Formula & Symmetry & Case & experiment & Theory & Remark & Result \\
\hline
MgO & Fm-3m & (110) surface, 9.0 Å film & MgO (Fm-3m): mean surface energy 1.2 J/m² (approximate) & PBEsol+D3(BJ) & doubtful: it includes the strain energy of another functional's geometry & surface energy σ 2.82 J m⁻² \\
CuIn2Te4 & I-4, no. 82 & Si_In defect (site 1 of 2), 1 out of 10 & - & PBE & doubtful & density of states within about 0.4 eV of the Fermi energy 0.392 states/eV per atom \\
1T-SnSe2 & - & 2D form, layer number N = 1 & bulk SnSe2 (P-3m1): band gap 1.0 eV & HSEsol & - & calculated bandgap energy 1.37 eV \\
Mg2Zn2SnSiO8 & Imm2, no. 44 & - & - & rigid-ion Morse (force field) & - & bulk modulus B 150 GPa \\
AuCuSn2 & P3m1, no. 156 & Bi_Sn defect (site 2 of 6), 16.7% Bi doping & - & PBEsol & doubtful & density of states within about 0.4 eV of the Fermi energy 0.371 states/eV per atom \\
In2Ga2Se3Te & Pm, no. 6 & 2D form, layer number N = 1 & - & r2SCAN+rVV10 & - & calculated minimum vertical band gap 1.512 eV \\
β-InSe & - & - & band gap 1.34 eV (single crystal, 17 K, optical absorption edge) & HSE06@PBE & - & calculated minimum vertical band gap 0.942 eV \\
GaAlN2 & Cm, no. 8 & (010) surface plane, 6.3 Å thick film & - & PET-OMat-S+D3(BJ) (machine-learned potential) & - & surface energy σ 2.37 J m⁻² \\